Computed values

When an ultrathin sheet of RuS (space group P4/nmm, No. 129) (1 ML) is calculated with HSE06+D3(BJ) (remark: doubtful), the work function is 4.86 eV.
When a neutral Se vacancy (site 1 of 2) in Zn4Se3Te (space group Pmm2) (32-atom cell, from the pure elements) is calculated with MACE-MPA-0+D3(BJ) (machine-learned potential), the E$_{form}$ is 2.65 eV.
When Br substituting for S (site 2 of 2) in Sc2S3 (space group Fddd) (1 in 24) is calculated with HSE (remark: doubtful: it includes the strain energy of another functional's geometry), the substitution energy E$_{sub}$ is 0.74 eV.
When the $\mathrm{Ga_{Al}}$ defect in Al$_2$Mo$_5$Ti (space group R$\bar{3}$m, No. 166) (substituted fraction x = 1/8) is calculated with PET-OMat-S (machine-learned potential), the substitution energy E$_{sub}$ is 0.30 eV.
When TlLa$_2$NaSeS$_3$ (space group Pm, No. 6) is calculated with GGA-PBEsol, the longitudinal sound velocity v$_l$ (polycrystalline) is 3.698 km/s, the aggregate shear-wave velocity V$_S$ is 2.045 km/s and the Debye temperature from elastic constants is 224.6 K.
When V$_2$CS (space group R$\bar{3}$m, No. 166) is calculated with PBEsol+DMFT, the largest paramagnetic-state d-shell local moment at long times is 0.207 Bohr magnetons and the maximum short-time (τ = 0) d-shell moment is 1.798 Bohr magnetons.
When V$_5$TaC$_6$ (space group C2/m, No. 12) is calculated with HSEsol, the calculated bandgap is 0.00 eV.
When CrN(1 1 0) surface (space group I4/m, No. 87) (d$_{slab}$ = 15.9 Å) is calculated with DFT-LDA (remark: doubtful: it includes the strain energy of another functional's geometry), the surface energy σ is 1.65 J m⁻².
When kesterite-type ZnCu$_2$GeTe$_4$ is calculated with HISS (remark: doubtful), the calculated width of the largest electronic gap close to E$_F$ is 0.778 eV.
When the (101) surface of Rb2TeAt6 (space group I4/m) (20.2 Å film) is calculated with GGA-PBEsol, the ionisation energy is 5.32 eV.
We ran optPBE-vdW on the neutral $\mathrm{V_{Pt}}$ defect (site 4 of 5) in GaPt$_{12}$Y$_3$ (space group P4/mmm, No. 123) (pure-element reservoirs, 32-atom supercell) (remark: doubtful: it includes the strain energy of another functional's geometry) and found that its E$_{form}$ is 1.25 eV.
When GaIn$_2$Se$_3$ (space group C2/m, No. 12) is calculated with SCAN+rVV10, the calculated width of the largest electronic gap close to E$_F$ is 1.224 eV and the calculated energy of the lowest unoccupied state relative to the highest occupied state is 1.224 eV.
We ran BLYP on PdIr$_5$(10$\bar{1}$0) surface (space group P$\bar{3}$m1, No. 164) (d$_{slab}$ = 4.7 Å) and found that its mean density of states in a window of roughly ±0.2 eV centred on E$_F$ is 1.571 states/eV per atom.
When a neutral Au-on-Ir antisite (site 1 of 3) in Ir5AuZn6 (space group Immm) (24-atom cell, from the pure elements) is calculated with r²SCAN+SOC (remark: doubtful: it includes the strain energy of another functional's geometry), the E$_{form}$ is -0.42 eV.
When Sb substituting for Lu in M-type LuTaO4 (1 in 4) is calculated with MACE-MPA-0+D3(BJ) (machine-learned potential), the substitution energy E$_{sub}$ is 7.12 eV.
We ran HSE on MoZr$_2$HfC$_4$ (space group R3m, No. 160) and found that its mean density of states in a window of roughly ±0.2 eV centred on E$_F$ is 0.171 states/eV per atom.
We ran BLYP on the (001) surface of CsAuSe3 (space group C2/c) (7.1 Å film) (remark: doubtful: it includes the strain energy of another functional's geometry) and found that its surface energy σ is 0.06 J m⁻².
When the $\mathrm{Al_{Zn}}$ defect in ZnLaC (space group C2/m, No. 12) (substituted fraction x = 1/8) is calculated with HSE (remark: doubtful: it includes the strain energy of another functional's geometry), the substitution energy E$_{sub}$ is -0.32 eV.
We ran N12 on the $\mathrm{S_{O}}$ defect in scheelite-type ZrSiO$_4$ (substituted fraction x = 1/16) (remark: doubtful: it includes the strain energy of another functional's geometry) and found that its substitution energy E$_{sub}$ is 5.45 eV.
When the $\mathrm{Mo_{V}}$ defect (site 1 of 2) in V$_2$Ti$_5$HfN$_4$ (space group Pm, No. 6) (16.7% Mo-doped) is calculated with r²SCAN, the a-axis length is 6.873 Å, the b-axis lattice constant is 3.028 Å, the cell parameter along the c axis is 7.068 Å, the average of the 3 shortest interatomic distances from the doping site is 2.131 Å and the relative change in volume per atom is 0.504 %.
Experimentally, bulk Ta2SrO6 (Pnma) has a band gap of 4.4 eV (powder, diffuse-reflection absorption spectroscopy). When Ta$_2$SrO$_6$(11$\bar{2}$0) surface (space group P$\bar{3}$1m, No. 162) (d$_{slab}$ = 10.6 Å) is calculated with HSE, the calculated bandgap is 5.88 eV.
We ran HSE06+D3(BJ) on the $\mathrm{Fe_{Cu}}$ defect in CuAs$_2$Se (space group P3m1, No. 156) (substituted fraction x = 1/9) and found that its mean density of states in a window of roughly ±0.4 eV centred on E$_F$ is 0.334 states/eV per atom, its spin polarization near the Fermi level is 11.82 %, its cell spin magnetic moment is 3.245 Bohr magnetons and its maximum local spin moment is 3.608 Bohr magnetons.
We ran GGA-PBEsol on Al$_2$Ga$_2$PSb$_3$ (space group Cm, No. 8) (remark: without LO-TO splitting) and found that its highest optical phonon frequency at Γ is 358 cm-1.
When Ga$_2$Ru$_2$YC (space group P4/mmm, No. 123) is calculated with OFR2, the mean density of states in a window of roughly ±0.4 eV centred on E$_F$ is 0.448 states/eV per atom.